Simulation summary

compound & symmetry & system & theory & remark & highest Γ-point phonon frequency [cm^-1] & experiment \\
\hline
rutile OsO$_2$ & - & +1% (001) biaxial strain & GGA-PBEsol & without LO-TO splitting & 704 & unstrained OsO2 (rutile, P42/mnm): highest zone-centre phonon = 727 cm⁻¹ (B2g, highest of Raman-active modes only, Raman scattering) \\
half-Heusler CoNbSb & - & - & GGA-PBEsol & without LO-TO splitting & 232 & - \\
Cu$_2$SrSe$_2$ & I4/mmm & - & DFT-LDA & without LO-TO splitting & 195 & - \\
wurtzite AlN & P63mc & +1% biaxial strain in the (0001) plane & GGA-PBEsol & without LO-TO splitting & 706 & AlN (F-43m): highest zone-centre phonon = 646 cm⁻¹ (film, infrared spectroscopic ellipsometry) \\